First-principles data

| compound | symmetry | case | method | mean atomic volume [Å³/atom] | expt. |
|---|---|---|---|---|---|
| MoSSe | Cm | at 1 GPa | PET-OMAD-S+D3(BJ) (machine-learned potential) | 17.3 | - |
| hawleyite (CdS) | - | - | PET-MAD-S 1.6+D3(BJ) (machine-learned potential) | 25.0 | volume = 24.81 Å³/atom (diffraction) |
| monoclinic SnSi3O8 | C2/m, monoclinic | - | MACE-MPA-0 (machine-learned potential) | 9.1 | - |
| tetragonal HfZr2TiO8 | I-42m, tetragonal | - | r²SCAN | 11.0 | - |